Simulation summary

1. LuTi2Al3Ga (space group Fmm2): r2SCAN+SOC calculated band-gap energy 0.00 eV
2. LaRu2GeP (space group I4mm), +2% biaxial strain in the (001) plane: HSE06 calculated band-gap energy 0.00 eV
3. ScSb$_2$Se$_2$S$_2$Br (space group C2/m, No. 12), +2% [010] uniaxial strain: DD-r2SCANH calculated band-gap energy 1.90 eV
4. In$_3$AlP$_3$As (space group Amm2, No. 38): HSE06 calculated band-gap energy 1.68 eV
5. monoclinic Cu$_2$GeS$_3$, +0.8% [001] uniaxial strain: HSE06 calculated band-gap energy 1.21 eV [expt.: unstrained Cu2GeS3 (Cc): band gap = 1.59 eV (exciton photoluminescence)]
6. Zn$_3$Ge$_5$ (space group R$\bar{3}$m, No. 166): HSE06 calculated band-gap energy 0.00 eV
7. Zn4SnSiO8 (space group F-43m): optB86b-vdW calculated band-gap energy 1.32 eV
8. Zr$_2$BiSb (space group R3m, No. 160), uniaxially strained by -2.25% along [0001], zero transverse strain: r2SCAN-L calculated band-gap energy 0.00 eV
9. pyrochlore Lu$_2$Ti$_2$O$_7$, -0.5% [001] uniaxial strain: HSE06 calculated band-gap energy 4.32 eV
10. Ti$_4$InSiN$_2$ (space group P$\bar{6}$m2, No. 187): LDA calculated band-gap energy 0.00 eV
11. ZnCu2SnTe3Se (space group Cm): HSEsol (remark: doubtful) calculated band-gap energy 0.57 eV
12. Al$_3$BSb$_4$ (space group Amm2, No. 38): HSE06 calculated band-gap energy 0.41 eV
13. BaCdBO3F (space group P-6): r2SCAN0 calculated band-gap energy 5.36 eV
14. Ba$_3$Hf$_2$O$_7$ (space group I4/mmm, No. 139): revTPSS calculated band-gap energy 3.66 eV
15. Si3Ge7 (space group R3m): B1WC calculated band-gap energy 1.09 eV
16. CdZnSSe (space group P3m1, No. 156): DSH calculated band-gap energy 2.32 eV [expt.: Cd0.5Zn0.5S0.5Se0.5 (wurtzite, P63mc): band gap = 2.43 eV (film, 300 K, optical transmission)]